GW (G0W0 from r²SCAN) predicts that Cu₂Ga₄As₂SeS₃ [C2] has a calculated band gap Eg of 0.64 eV. HSE12s gives Zr₃C₂N [P3̄m1] a calculated band gap Eg of 0.00 eV. MS-PBEl gives Hf₄N [Cmmm] a calculated band gap Eg of 0.00 eV. rev-vdW-DF2 predicts that orthorhombic perovskite LaGaO₃ (+4.5% shear strain between [001] and [010]) has a calculated band gap Eg of 3.49 eV. When unstrained LaGaO3 (Pnma) is measured, the band gap is 4.4 eV. HSE06 hybrid DFT gives MgZnO₂ [P4̄m2] (at 1.5 GPa) a calculated band gap Eg of 3.59 eV. When Mg0.5Zn0.5O (alloy) is measured, the band gap is 4.5 eV (film). HSE12s gives Nb7Au [P4/mmm] a calculated band gap Eg of 0.00 eV. HSE06 hybrid DFT gives α-AgAlO₂ a calculated band gap Eg of 2.84 eV. Measurements on it find an optical gap of 3.6 eV (powder, diffuse reflectance). HSEsol gives Si4SnGe3 [P1] a calculated band gap Eg of 0.91 eV. vdW-DF-C09 predicts that Ba₃Sc₂O₆ [I4/mmm] has a calculated band gap Eg of 1.92 eV. HSE06 hybrid DFT gives SrNbNO2 [I4cm] a calculated band gap Eg of 2.79 eV. In the lab, SrNbNO2 (perovskite, I4/mcm) shows a band gap of 1.8 eV (powder, UV-vis diffuse reflectance spectroscopy). r²SCAN+SOC gives TiTaZn₄ [P4/mmm] a calculated band gap Eg of 0.00 eV. HSE06 hybrid DFT predicts that K₂Be₂PAs [P6̄m2] has a calculated band gap Eg of 1.62 eV. r2SCAN meta-GGA predicts that Ag₄Cd [Immm] has a calculated band gap Eg of 0.00 eV. HSE06 hybrid DFT gives NiAs-type SnCu [P63/mmc] a calculated band gap Eg of 0.00 eV. HSE06 hybrid DFT gives BeZn₂STe₂ [P6₃mc] a calculated band gap Eg of 1.47 eV. DFT-LDA predicts that TiRuAl₂ [F4̄3m] (at 8 GPa) has a calculated band gap Eg of 0.51 eV.